Calculated properties

We ran r2SCAN+D3(BJ)-ATM on vanadium on the niobium site (site 1 of 3) in trigonal Nb<sub>10</sub>Ga<sub>6</sub>C (space group P-31m, trigonal) (1-in-30 replacement) and found that its density of electronic states g(E) within roughly 0.4 eV on either side of the Fermi level is 0.527 states/eV per atom.

When a (100) slab of tetragonal TiAl<sub>8</sub> (space group I4/mmm, tetragonal) (8.6 Å thick film) is calculated with PBEsol, the WF is 4.17 eV.

We ran r2SCAN on a (100) slab of monoclinic Pt<sub>2</sub>Pd<sub>3</sub>Zn<sub>2</sub> (space group C2/m, monoclinic) (13.1 Å thick film) and found that its WF is 4.78 eV.

When Na substituting for V (7-fold site) in V5S4 (space group I4/m) (1 in 15) is calculated with r2SCAN+SOC (remark: doubtful: the average over energy may be far from the value at the Fermi level itself, and can even change the other way), the density of electronic states g(E) within roughly 0.4 eV on either side of the Fermi level is 0.577 states/eV per atom.

When a neutral lanthanum vacancy (VLa) in tetragonal LaTi<sub>2</sub>Ir<sub>2</sub> (space group I4/mmm, tetragonal) (supercell size: 25 atoms) is calculated with r2SCAN, the density of electronic states g(E) within roughly 0.4 eV on either side of the Fermi level is 0.845 states/eV per atom.

When the (100) surface of Au2In2Bi (space group Cmc21) (8.6 Å film) is calculated with r2SCAN+SOC, the WF is 4.27 eV.

We ran HSE06 on a (100) slab of orthorhombic NbIr (space group Pmma, orthorhombic) (6.8 Å thick film) (remark: doubtful: it includes the strain energy of another functional's geometry) and found that its surface energy σ is 2.63 J m⁻².

When monoclinic Sr<sub>4</sub>In<sub>8</sub>O<sub>15</sub>N (space group Pm, monoclinic) is calculated with PBEsol, the maximum spin magnetic moment on a single atom is 0.668 μ_B.

We ran r2SCAN on a neutral nickel vacancy (VNi) in tetragonal MnFe<sub>4</sub>Co<sub>2</sub>Ni (space group I4/mmm, tetragonal) (supercell size: 32 atoms) and found that its density of electronic states g(E) within roughly 0.4 eV on either side of the Fermi level is 0.590 states/eV per atom, its spin polarization around the Fermi energy is -43.89 %, its cell spin magnetic moment is 74.86 μ_B and its maximum spin magnetic moment on a single atom is 3.111 μ_B.

When a (100) slab of tetragonal MnNiCu<sub>2</sub> (space group I4/mmm, tetragonal) (3.5 Å thick film) is calculated with PBEsol, the WF is 4.44 eV.

When a sheet of In3Ga5Se4S4 (space group Pm) (1 layer) is calculated with PET-OMat-S+D3(BJ) (machine-learned potential), the energy of cleavage is 0.29 J m⁻².

When Sc6IrAg5 (space group Cmmm) is calculated with PET-OMAD-S (machine-learned potential) (remark: without LO-TO splitting), the ω<sub>max</sub>(Γ) is 247 cm-1.

We ran r2SCAN on manganese on the iridium site (MnIr) in tetragonal Ca<sub>2</sub>IrInN (space group P4/mmm, tetragonal) (1-in-6 replacement) and found that its density of electronic states g(E) within roughly 0.4 eV on either side of the Fermi level is 0.419 states/eV per atom, its spin polarization around the Fermi energy is 5.87 % and its maximum spin magnetic moment on a single atom is 3.066 μ_B.

When silver on the strontium site (AgSr) in trigonal Sr<sub>3</sub>Al<sub>3</sub>Ge<sub>2</sub>SbO<sub>14</sub> (space group P321, trigonal) (1-in-6 replacement) is calculated with optB88-vdW, the cell spin magnetic moment is 0.999 μ_B and the maximum spin magnetic moment on a single atom is 0.356 μ_B.

We ran SG4 on Cu substituting for Mg in Ca2MgZn3 (space group P63/mmc) (1 in 6) (remark: doubtful: it includes the strain energy of another functional's geometry) and found that its substitutional energy is 0.06 eV.

We ran r2SCAN+rVV10 on a (010) slab of orthorhombic Sc<sub>3</sub>RhGaAl<sub>2</sub>Sn<sub>2</sub> (space group Amm2, orthorhombic) (17.9 Å thick film) and found that its calculated VBM–CBM gap is 0.00 eV.

When a neutral fluorine vacancy (VF) in trigonal SrMn<sub>2</sub>F<sub>6</sub> (space group P-31m, trigonal) (supercell size: 27 atoms) is calculated with PBEsol, the cell spin magnetic moment is 29 μ_B and the maximum spin magnetic moment on a single atom is 4.352 μ_B.

When chromium on the bismuth site (CrBi) in monoclinic Ba<sub>2</sub>BiTaO<sub>6</sub> (1-in-4 replacement) is calculated with r2SCAN, the unit-cell edge length a is 10.40 angstrom, the unit cell dimension b is 5.981 angstrom, the c lattice constant is 6.024 angstrom, the average bond length at the dopant site (6 nearest neighbors) is 2.113 angstrom and the change in cell volume per atom is -3.443 %.

We ran r2SCAN on rhombohedral Li<sub>2</sub>PbMnCl<sub>6</sub> (space group R-3, rhombohedral) and found that its E<sub>form</sub> is -1.71 eV atom⁻¹.

When tetragonal IrCuIn<sub>4</sub> (space group P4/mmm, tetragonal) is calculated with PBEsol, the density of electronic states g(E) within roughly 0.4 eV on either side of the Fermi level is 0.433 states/eV per atom.

We ran r2SCAN on tin on the tantalum site (SnTa) in M-YTaO<sub>4</sub> (space group C2/c, monoclinic) (1-in-4 replacement) and found that its substitutional energy is 7.38 eV.

We ran LDA on a two-dimensional crystal of orthorhombic GeO (space group Pca2<sub>1</sub>, orthorhombic) (2-layer slab) and found that its conduction band minimum below the vacuum level is 2.95 eV.

We ran HSE06 on a (110) slab of tetragonal ordered Cs<sub>0.2</sub>Rb<sub>0.8</sub>Br (space group I4/mmm, tetragonal) (10.4 Å thick film) and found that its average nearest-neighbor distance is 3.469 angstrom, its vertical distance between the film's topmost and bottommost nuclei is 7.335 angstrom and its closest atom–atom distance is 3.433 angstrom.

When a (100) slab of tetragonal RaSr<sub>2</sub>F<sub>6</sub> (space group I4/mmm, tetragonal) (4.2 Å thick film) is calculated with HSE06, the calculated min. direct gap is 7.382 eV.

We ran MN15 on tetragonal Sr<sub>2</sub>BaBN<sub>3</sub> (space group P4/mmm, tetragonal) and found that its calculated VBM–CBM gap is 1.98 eV.

When the (101) surface of PtAu4 (space group I4/m) (6.9 Å film) is calculated with PBEsol, the density of electronic states g(E) within roughly 0.2 eV on either side of the Fermi level is 0.351 states/eV per atom.

When F substituting for O (site 2 of 3) in Ni3V2O8 (space group Cmce) (1 in 16) is calculated with r2SCAN+rVV10 (remark: doubtful: the run may have ended in a false, metastable or unconverged electronic or spin state), the calculated maximum gap around the Fermi energy is 1.031 eV and the calculated HOMO-LUMO gap is 0.471 eV. In experiments on undoped Ni3V2O8 (Kagome staircase, commensurate antiferromagnetic state, Cmce), the band gap is 2.35 eV (single crystal, 1.6 K, optical absorption).

We ran TM on tetragonal BaSrAg<sub>2</sub>Sn<sub>12</sub> (space group I4/mmm, tetragonal) (remark: doubtful: it includes the strain energy of another functional's geometry) and found that its E<sub>mix</sub> (ref. BaAgSn<sub>6</sub> and SrAgSn<sub>6</sub>, both P4/mmm) is 0.296 meV atom⁻¹.

We ran r2SCAN on orthorhombic Ag<sub>2</sub>InSbSe<sub>4</sub> (space group Aem2, orthorhombic) (remark: doubtful) and found that its hole eff. mass (directional harmonic avg.) is 1.046 m0.

We ran PBEsol on Ba2Mg4Sn3Ge (space group C222) and found that its density of electronic states g(E) within roughly 0.4 eV on either side of the Fermi level is 0.279 states/eV per atom.

We ran GAM on hafnium on the platinum site (HfPt) in L12 TiPt<sub>3</sub> (1-in-24 replacement) (remark: doubtful) and found that its density of electronic states g(E) within roughly 0.4 eV on either side of the Fermi level is 0.724 states/eV per atom.

When a (11-20) slab of trigonal LiBaInCl<sub>6</sub> (space group P312, trigonal) (6.6 Å thick film) is calculated with r2SCAN, the conduction band minimum below the vacuum level is 3.87 eV.